Calculated properties

| Formula | Space group | Case | Theory | Volume [Å³/atom] | experiment |
|---|---|---|---|---|---|
| NaMg3ZnPAs2 | Pmm2, #25 | - | vdW-DF3-opt1 | 22.0 | - |
| zinc-blende CaO | - | - | SevenNet-0 (machine-learned potential) | 18.2 | CaO (Fm-3m): volume = 13.94 Å³/atom (298 K, diffraction) |
| Cu3AsSe4 | P-43m, #215 | - | hybrid DFT (HSE06) | 21.6 | - |
| PtIn | P63/mmc, #194 | - | CHGNet 0.3.0 (machine-learned potential) | 20.7 | - |
| NaLi2Sb | Amm2, #38 | - | CAM-B3LYP | 29.7 | - |
| Nb2Ru | P4/mmm, #123 | - | hybrid DFT (HSE06) | 16.3 | - |
| LiOsF6 | P312, #149 | - | DFT (r2SCAN) | 11.9 | - |
| Pb6S5Te | C2/m, #12 | - | AM05 | 27.2 | - |
| Mg2Au4Se5S3 | P1, #1 | - | PBEsol0 | 20.4 | - |
| ZrSn2S3Se3 | P3m1, #156 | - | optB88-vdW | 25.1 | - |
| K2NaInI4 | P2/m | +0.75% uniaxial strain along [010] | DFT (r2SCAN) | 41.8 | - |
| CrIr5 | Cmmm, #65 | - | r2SCAN+rVV10 | 13.8 | - |
| full-Heusler MnCo2Sn | - | -3% biaxial strain parallel to (001) | PET-OMat-S (machine-learned potential) | 13.1 | unstrained MnCo2Sn (Fm-3m): volume = 13.57 Å³/atom (diffraction) |
| cubic CsPbCl3 | Pm-3m | - | PBEsol+SOC | 35.3 | volume = 35.22 Å³/atom (diffraction) |
| TaCoNi | Imma, #74 | - | EAM (force field) | 12.8 | - |
| Mg3Rh2Au | Cmmm | - | DFT (r2SCAN) | 15.4 | - |
| LaYCo | Immm | at 8 GPa | hybrid DFT (HSE06) | 22.6 | - |
| NaInSTe | Cc, #9 | - | WC | 31.3 | - |
| Ti2Ag5Au | Cmmm, #65 | - | DFT (r2SCAN) | 17.0 | - |
| Au2Cd3 | R-3m, #166 | - | r2SCAN+rVV10 | 18.9 | - |
| Ti6Co4CuAg | I4/mmm, #139 | - | optPBE-vdW | 14.2 | - |
| V2NiSi2 | Immm | - | hybrid DFT (HSE06) | 12.3 | - |
| ScSb3Se6 | R3m, #160 | - | PET-OMat-S+D3(BJ) (machine-learned potential) | 25.9 | - |
| antifluorite Mg2Si | - | uniaxial strain ∥ [001]: -1.2% | PBEsol+D3(BJ) | 20.2 | unstrained Mg2Si (Fm-3m): volume = 21.34 Å³/atom (diffraction) |